Calculated properties

TaWIr6 (P-6m2), +2% biaxial strain in the (0001) plane by DFT (PBEsol) → density of states within about 0.2 eV of the Fermi level 0.444 states/eV per atom, energy relative to the unstrained cell 24.95 meV/atom, mean in-plane stress, positive in tension 13.50 GPa
Ni (R-3m) by DFT-LDA → density of states within about 0.2 eV of the Fermi level 1.822 states/eV per atom, mean Fermi velocity 2.116 10⁵ m/s, spin polarisation near the Fermi level -80.24 %, largest spin moment on one atom 0.631 μB; vs experimental value: Ni (Fm-3m): ordered moment = 0.6 μB (for Ni, reduced to saturation at 0 K)
HfPd2In (P4/mmm) by HSE12s → density of states within about 0.2 eV of the Fermi level 0.381 states/eV per atom, mean Fermi velocity 4.990 10⁵ m/s
Ag7Cd (Fm-3m), on the lattice of Ag7In by N12-SX → density of states within about 0.2 eV of the Fermi level 0.247 states/eV per atom
SrCa3Ag4 (P3m1) by DFT (r2SCAN) → density of states within about 0.2 eV of the Fermi level 0.560 states/eV per atom, shear modulus (Hill average) 10.09 GPa, Young's modulus (Hill average) 26.81 GPa, elastic constant C11 57.25 GPa, elastic constant C12 40.01 GPa, elastic constant C13 12.90 GPa
ZnPb2SnTe4 (P2/m) by hybrid DFT (HSE06) → density of states within about 0.2 eV of the Fermi level 0.061 states/eV per atom
MgScHf (I4mm) by DFT-LDA → density of states within about 0.2 eV of the Fermi level 0.727 states/eV per atom, mean Fermi velocity 2.926 10⁵ m/s
tantalum(IV) selenide (R-3m) by rev-vdW-DF2 → density of states within about 0.2 eV of the Fermi level 0.546 states/eV per atom, mean Fermi velocity 5.019 10⁵ m/s
Ca2Fe2Pb2C (C2/m), -4.5% biaxial strain in the (001) plane, other dimensions held by DFT (PBEsol) → density of states within about 0.2 eV of the Fermi level 0.562 states/eV per atom, energy relative to the unstrained cell 41.38 meV/atom, mean in-plane stress, positive in tension -8.027 GPa
Pt5Zn3 (R-3m) by DFT (PBEsol) (remark: doubtful) → density of states within about 0.2 eV of the Fermi level 0.417 states/eV per atom
Mg2Hf4CN (P-3m1) by DFT (r2SCAN) → density of states within about 0.2 eV of the Fermi level 0.455 states/eV per atom
GaB2As2Sb (Imm2), +1% biaxial strain in the (100) plane, other dimensions held by DFT (r2SCAN) → density of states within about 0.2 eV of the Fermi level 0.084 states/eV per atom, energy relative to the unstrained cell 2.860 meV/atom, mean in-plane stress, positive in tension 2.481 GPa
Sc4RuPd2Zn (R-3m) by DFT (PBEsol) (remark: doubtful: the k-mesh, or the interpolation on it, may be too coarse) → density of states within about 0.2 eV of the Fermi level 0.565 states/eV per atom
MgCu2SiTe4 (Amm2), on the lattice of MgCu2GeTe4 by hybrid DFT (HSE06) → density of states within about 0.2 eV of the Fermi level 0.101 states/eV per atom
Ba2CaRuSe6 (I4/m), +2.4% biaxial strain in the (001) plane by DFT-LDA → density of states within about 0.2 eV of the Fermi level 0.802 states/eV per atom, spin polarisation near the Fermi level -29.77 %, largest spin moment on one atom 0.627 μB
Ni5Sn (Cmmm), +3% biaxial strain in the (001) plane by DFT-LDA → density of states within about 0.2 eV of the Fermi level 1.490 states/eV per atom